{"formula": "tetragonal Ir2 V1 Zn1", "sg": "P4/mmm, #123", "case": "Cu on the Zn site, site fraction 1/8", "xc": "PET-MAD-S 1.6 (machine-learned potential)", "substitution energy [eV]": 0.68}
{"formula": "Hf3TaMn4", "sg": "P4/mmm", "case": "Bi substituting for Ta, 1 in 4", "xc": "MS0", "remark": "doubtful: it includes the strain energy of another functional's geometry", "substitution energy [eV]": 2.10}
{"formula": "orthorhombic Ag1 Ga4 Ge3 Sr2", "sg": "C222, #21", "case": "Si on the Ge site (4-fold site), site fraction 1/9", "xc": "r2SCAN", "substitution energy [eV]": 0.33}
{"formula": "monoclinic Pb6 S2 Se1 Te3", "sg": "C2/m, #12", "xc": "PBEsol", "bulk modulus [GPa]": 51}
{"formula": "monoclinic Cl1 Cs1 H1 O1 Rb1", "sg": "Cm, #8", "xc": "r2SCAN", "calculated smallest direct gap [eV]": 3.838}
{"formula": "monoclinic Pt3 S7 Se1 Sn1", "sg": "Cm, #8", "case": "Au on the Pt site (site 3 of 3), 8.33% Au-doped", "xc": "r2SCAN", "net spin moment of the cell [μB]": 1, "largest spin moment on one atom [μB]": 0.223}
{"formula": "hexagonal Ge1 Ir1 Zn2 (0001)", "sg": "P6_3/mmc, #194", "case": "thickness t = 12.3 Å", "xc": "PBEsol", "surface energy [J/m²]": 1.24}
{"formula": "monoclinic ordered Y3Sc0.5Al0.5N4", "sg": "P2/m, #10", "case": "neutral Sc-on-Y antisite (site 4 of 4), simulation box of 32 atoms", "xc": "HSE06", "calculated widest gap near the Fermi level [eV]": 1.169, "calculated gap between filled and empty levels [eV]": 1.169}
{"formula": "rhombohedral Cd1 Ga1 Sb1 Se1 (11-20)", "sg": "R3m, #160", "case": "thickness t = 15.1 Å", "xc": "r2SCAN", "calculated band gap [eV]": 1.19}
{"formula": "CuI2O6", "sg": "P21", "case": "Cr substituting for Cu, 1 in 4", "xc": "r²SCAN+rVV10", "remark": "doubtful", "calculated widest gap near the Fermi level [eV]": 0.742}
{"formula": "B2 Ba2 Cd1 O6", "case": "thin (100)-oriented layer, ca. 8 Å thick, outermost barium exchanged for lead", "xc": "PBEsol", "mean distance to the nearest neighbour [Å]": 1.699, "height between the outermost atoms [Å]": 7.923, "distance from a replaced site to the nearest atom of the rest of the film [Å]": 2.554}
{"formula": "MgRuO4", "sg": "I41/a", "xc": "LAK", "density of states within about 0.4 eV of the Fermi level [states/eV per atom]": 0.212, "spin polarisation near the Fermi level [%]": 69.94, "largest spin moment on one atom [μB]": 1.106}
{"formula": "tetragonal Ag4 Sr1", "sg": "I4/mmm, #139", "xc": "HSE06", "calculated band gap [eV]": 0.00}
{"formula": "orthorhombic As1 Cl1 Te1", "sg": "Cmc2_1, #36", "xc": "rVV10", "electron effective mass [electron masses]": 0.21}
{"formula": "Ta3Cu2", "sg": "I4/mmm", "xc": "r2SCAN", "density of states within about 0.4 eV of the Fermi level [states/eV per atom]": 0.520}
{"formula": "trigonal S1 Se5 Sn3", "sg": "P31m, #157", "xc": "r²SCAN+D3(BJ)", "volume [Å³ per atom]": 25.8}
{"formula": "rhombohedral Fe1 Nb3 Zr2", "sg": "R-3m, #166", "case": "Sc on the Nb site, 8.33% Sc-doped", "xc": "TASK", "density of states within about 0.4 eV of the Fermi level [states/eV per atom]": 0.786}
{"formula": "Al2CO", "sg": "P-4m2", "case": "neutral O vacancy, 32-atom cell", "xc": "GW (G0W0 from r²SCAN)", "calculated widest gap near the Fermi level [eV]": 2.171, "calculated gap between filled and empty levels [eV]": 2.171}
{"formula": "KMgAgSe2", "sg": "P2/c", "xc": "MGGAC", "hole mass (harmonic mean over directions) [m_e]": 0.640}
{"formula": "SnAs (tin arsenide)", "case": "Al on the As site in a sheet, site fraction 1/18", "xc": "HISS", "calculated widest gap near the Fermi level [eV]": 1.634, "calculated gap between filled and empty levels [eV]": 1.634}
{"formula": "rhombohedral Ir1 Pt1 Te6", "sg": "R-3, #148", "case": "Mn on the Ir site, site fraction 1/4", "xc": "r²SCAN+rVV10", "density of states within about 0.4 eV of the Fermi level [states/eV per atom]": 0.420, "spin polarisation near the Fermi level [%]": 1.12, "net spin moment of the cell [μB]": 2.812, "largest spin moment on one atom [μB]": 3.375}
{"formula": "alpha-silver gallium oxide", "sg": "R-3m, #166", "xc": "HSEsol", "calculated widest gap near the Fermi level [eV]": 1.955, "calculated gap between filled and empty levels [eV]": 1.955, "experimental value": "band gap 2.5 eV (3-layer polytype, powder, diffuse reflectance)"}
{"formula": "Ti3VO8", "sg": "P2/m", "case": "Cl substituting for O (site 4 of 4), 1 in 32", "xc": "HSE06", "lattice constant a [Å]": 4.617, "lattice constant b [Å]": 2.961, "lattice constant c [Å]": 9.256, "mean distance from the doped site to its 3 nearest neighbours [Å]": 2.379, "change in volume per atom [%]": 3.857}
{"formula": "orthorhombic MnO2 (manganese dioxide)", "sg": "Pnnm, #58", "case": "neutral Mn vacancy, supercell of 24 atoms, under oxygen-rich conditions", "xc": "HSE06", "remark": "doubtful: it includes the strain energy of another functional's geometry", "formation energy [eV]": 7.61}
{"formula": "tetragonal Se1 Si1 U1", "sg": "I4/mmm, #139", "case": "Bi on the Se site, 25% Bi-doped", "xc": "AM05+SOC", "density of states within about 0.4 eV of the Fermi level [states/eV per atom]": 1.526, "net spin moment of the cell [μB]": 3.967, "largest spin moment on one atom [μB]": 1.131, "largest orbital moment on one atom, in size [μB]": 1.748}
{"formula": "CaLa2Pd2", "sg": "P4/mbm", "case": "(100) surface, 11.9 Å film", "xc": "HSE06", "work function [eV]": 2.69}
{"formula": "rhombohedral Bi1 La3 O1", "sg": "R-3m, #166", "xc": "PBEsol", "density of states within about 0.4 eV of the Fermi level [states/eV per atom]": 1.041}
{"formula": "tetragonal Ag1 Y4 Zn1", "sg": "P4/mmm, #123", "case": "neutral Y-on-Zn antisite, simulation box of 24 atoms", "xc": "PBEsol", "density of states within about 0.4 eV of the Fermi level [states/eV per atom]": 1.239}
{"formula": "trigonal Pd2 Se6 Te1 (0001)", "sg": "P-31m, #162", "case": "thickness t = 19.4 Å", "xc": "PBEsol", "work function [eV]": 5.08}
{"formula": "monoclinic ordered Hf0.25Zr0.25Ti0.5S2", "sg": "C2/m, #12", "case": "isolated sheet, N = 2 layers", "xc": "HSE06+D3", "ionization energy [eV]": 6.64}
{"formula": "tetragonal Bi2 Sn1 Zn1", "sg": "I-42d, #122", "case": "Pb on the Sn site, site fraction 1/8", "xc": "PBEsol", "density of states within about 0.4 eV of the Fermi level [states/eV per atom]": 0.173}
{"formula": "KTcO3", "sg": "P21/m", "xc": "SevenNet-l3i5 (machine-learned potential)", "formation energy [eV per atom]": -1.57}